Simulation summary

CsCl-type CsAu [No. 221] / HSE06@PBE / calculated band-gap energy: 1.14 eV; vs measured: band gap = 2.5 eV
BaSrHfZrO6 [F-43m] / DFT (PBEsol) / calculated band-gap energy: 3.29 eV
B1 ZnO / HSE06@PBE / calculated band-gap energy: 2.44 eV; vs measured: ZnO (hexagonal): band gap = 3.2 eV (300 K, direct)
LaFeSi [P4/nmm], -4.5% uniaxial strain along [001] / vdW-DF-cx / calculated band-gap energy: 0.00 eV
Pb$_2$ZrTiO$_6$ [No. 38] / hybrid DFT (HSE06) / calculated band-gap energy: 3.66 eV
SnGeSSe$_3$ [No. 156] / revPBE+D3(BJ) (remark: doubtful: it relaxed to a cell whose proportions differ from the given one's by over 8%) / calculated band-gap energy: 0.00 eV
LiI [No. 225] / GW (G₀W₀@PBE) / calculated band-gap energy: 5.95 eV; vs measured: band gap = 6.1 eV (NaCl structure)
Ga$_2$AlP$_3$ [No. 186] / HSE06@PBE / calculated band-gap energy: 2.15 eV